Simulation summary

DFT (r2SCAN) predicts that L12 Pt3Ni (remark: doubtful) has a mean density of states in a window of roughly ±0.2 eV centred on E_F of 1.327 states/eV per atom, a mean Fermi speed of 3.227 10⁵ m/s and a spin polarisation near the Fermi level of -47.57 %.

hybrid DFT (HSE06) gives Zr2S (P63/mmc) (remark: without LO-TO splitting) a highest Γ-point phonon frequency of 330 cm⁻¹.

As measured, unstrained KNbO3 (Amm2) has a refractive index of 2.2 (single crystal, at 633 nm). HSE06+BSE gives orthorhombic perovskite KNbO3 (biaxially strained by +1.2% in the (001) plane) an E_B of the lowest-lying direct exciton of 0.454 eV, an E_opt (first bright exciton) of 3.837 eV and a n(589 nm) with excitonic effects of 2.363.

PET-MAD-S 1.6 (machine-learned potential) gives Ra2CdSeO6 (Fm-3m) (remark: without LO-TO splitting) a highest Γ-point phonon frequency of 581 cm⁻¹.

SCAN predicts that Pb5SSe2Te2 (I4mm) has a theoretical band gap of 0.71 eV.

In experiments on Ni2B (I4/mcm) at ambient pressure, the volume is 8.82 Å³/atom (diffraction). DFT-PBEsol predicts that Ni2B (I4/mcm) (at 8 GPa) has an average volume per atom of 8.3 Å³/atom.

hybrid DFT (HSE06) predicts that GdScO2 (R-3m) has a formation energy from the elements of -2.96 eV per atom.

DFT-PBEsol gives RbKNaTiOF5 (Imm2) a formation energy from the elements of -3.06 eV per atom.

MACE-MPA-0+D3(BJ) (machine-learned potential) predicts that Ba2La4S5O3 (Cm) has an average volume per atom of 26.6 Å³/atom.

DFT-PBEsol gives ordered Cd0.25Hg0.75Te (I-42m) a frequency of the highest optical mode at Γ in the computed cell of 149.6 cm⁻¹.

PET-OMAD-S+D3(BJ) (machine-learned potential) predicts that ordered Cd0.75Zn0.25Te (Pm) has a B_0 of 47 GPa.

DFT (r2SCAN) predicts that Ir6SiGe (I-42m) (+0.75% uniaxial strain along [001]) has a mean density of states in a window of roughly ±0.2 eV centred on E_F of 0.538 states/eV per atom, an E(ε) − E(0) of 0.913 meV atom⁻¹ and an axial stress under uniaxial loading (tensile positive) of 2.694 GPa.